NbC [P-6m2, no. 187] by DFT (PBEsol) -> theoretical density 7.675 g/cm^3, ⟨dNN⟩ 2.258 Å, lattice parameter along the a axis 3.029 Å, unit cell dimension c 2.856 Å, average of the 6 shortest interatomic distances from the C site 2.258 Å; vs measured: NbC (Fm-3m): density = 7.8 g/cm³ (298 K)
SnInAu2 [P4/mmm, no. 123] by DFT (PBEsol) -> theoretical density 12.61 g/cm^3, ⟨dNN⟩ 3.003 Å, lattice parameter along the a axis 4.707 Å, unit cell dimension c 3.731 Å, average of the 12 shortest interatomic distances from the Au site 3.112 Å
InAl2N3 [P-3m1, no. 164] by DFT (PBE) -> theoretical density 5.867 g/cm^3, ⟨dNN⟩ 2.112 Å, lattice parameter along the a axis 3.027 Å, unit cell dimension c 7.519 Å, average of the 6 shortest interatomic distances from the Al site 2.086 Å
Li2TaNbO6 [R3], R3 order with 12% unlike pairs by DFT (PBE) -> theoretical density 5.098 g/cm^3, ⟨dNN⟩ 1.871 Å, lattice parameter along the a axis 5.306 Å, unit cell dimension c 30.76 Å
CaCl2 [Fm-3m], +3% biaxial strain in the (001) plane by DFT (PBEsol) -> theoretical density 2.414 g/cm^3, ⟨dNN⟩ 2.917 Å, distance from chlorine to the closest atom in its first coordination shell 2.917 Å, maximum distance from Cl to its first-shell neighbors 2.917 Å, out-of-plane strain ε⊥ for the (001) orientation -0.978 %; vs measured: unstrained CaCl2 (hydrophilite, Pnnm): density = 2.152 g/cm³ (288 K)
Zr [Fm-3m] by DFT (PBEsol) -> theoretical density 6.837 g/cm^3, ⟨dNN⟩ 3.153 Å, lattice parameter along the a axis 4.459 Å, closest interatomic contact involving zirconium 3.153 Å; vs measured: Zr (hcp, P63/mmc): density = 6.49 g/cm³ (298 K)
ordered Hf0.5Zr0.5Sn0.5Si0.5Se4 [Pmmm, no. 47] by DFT (PBEsol) -> theoretical density 5.826 g/cm^3, ⟨dNN⟩ 2.572 Å, lattice parameter along the a axis 3.781 Å, lattice parameter b 8.866 Å, unit cell dimension c 8.914 Å, average distance from the Se site to its first coordination shell 2.664 Å
TaCo [P-6m2] by DFT (PBEsol) -> theoretical density 14.10 g/cm^3, ⟨dNN⟩ 2.620 Å, lattice parameter along the a axis 2.818 Å, unit cell dimension c 4.107 Å, average of the 6 shortest interatomic distances from the Ta site 2.620 Å
Hf3N4 [I-43d, no. 220], +2.4% biaxial strain in the (001) plane by DFT (PBEsol) -> theoretical density 9.255 g/cm^3, ⟨dNN⟩ 2.037 Å, distance from nitrogen to the closest atom in its first coordination shell 2.036 Å, maximum distance from N to its first-shell neighbors 2.062 Å, out-of-plane strain ε⊥ for the (001) orientation -4.299 %; vs measured: unstrained Hf3N4 (cubic (c-Hf3N4), I-43d): density = 13.06 g/cm³
LiP2VSe6 [C2, no. 5] by rev-vdW-DF2 -> theoretical density 4.356 g/cm^3, ⟨dNN⟩ 2.313 Å, lattice parameter along the a axis 6.285 Å, lattice parameter b 10.92 Å, unit cell dimension c 6.900 Å, conventional-cell β 107.1 deg
beta-GaNaO2 by DFT (PBEsol) -> theoretical density 3.916 g/cm^3, ⟨dNN⟩ 1.957 Å, lattice parameter along the a axis 5.532 Å, lattice parameter b 7.198 Å, unit cell dimension c 5.312 Å, average of the 4 shortest interatomic distances from the Na site 2.309 Å; vs measured: density = 3.91 g/cm³ (β-NaFeO2 type), a = 5.498, b = 7.206, c = 5.298 Å (diffraction, on the paper's own axes)
Hg2AsI [R3m] by DFT-LDA -> theoretical density 7.820 g/cm^3, ⟨dNN⟩ 2.650 Å, lattice parameter along the a axis 4.452 Å, unit cell dimension c 22.38 Å, average of the 4 shortest interatomic distances from the I site 3.069 Å
ZnCr2O4 [Fd-3m], -1.2% biaxial strain in the (001) plane by DFT (PBEsol) (remark: not the ground state) -> theoretical density 5.478 g/cm^3, ⟨dNN⟩ 1.964 Å, distance from zinc to the closest atom in its first coordination shell 1.960 Å, maximum distance from Zn to its first-shell neighbors 1.960 Å, out-of-plane strain ε⊥ for the (001) orientation 1.345 %; vs measured: unstrained ZnCr2O4 (Fd-3m): density = 5.367 g/cm³
rocksalt InN by DFT (PBEsol) -> theoretical density 8.510 g/cm^3, ⟨dNN⟩ 2.325 Å, lattice parameter along the a axis 4.650 Å, average of the 8 shortest interatomic distances from the N site 2.566 Å; vs measured: InN (wurtzite, P63mc): density = 6810 kg/m³ (300 K)
Al6P4SbAs [Cm] by DFT (PBEsol) -> theoretical density 3.022 g/cm^3, ⟨dNN⟩ 2.396 Å, lattice parameter along the a axis 6.872 Å, lattice parameter b 11.91 Å, unit cell dimension c 6.871 Å, conventional-cell β 109.4 deg
Bi2O2Te [I4/mmm, no. 139] by DFT (PBEsol) -> theoretical density 9.651 g/cm^3, ⟨dNN⟩ 2.549 Å, lattice parameter along the a axis 3.968 Å, unit cell dimension c 12.62 Å, average of the 20 shortest interatomic distances from the Te site 3.645 Å; vs measured: a = 3.98, c = 12.7 Å (tetragonal layered)